| crystal | space group | system | functional | calculated band gap [eV] | observed |
|---|---|---|---|---|---|
| CuPt-ordered InAs₀.₅Sb₀.₅ | R3m, no. 160 | at 4 GPa | HSE06 | 0.00 | InAs0.5Sb0.5 (alloy, zinc blende, F-43m): band gap = 0.11 eV (film, 5 K, magneto-infrared transmission) |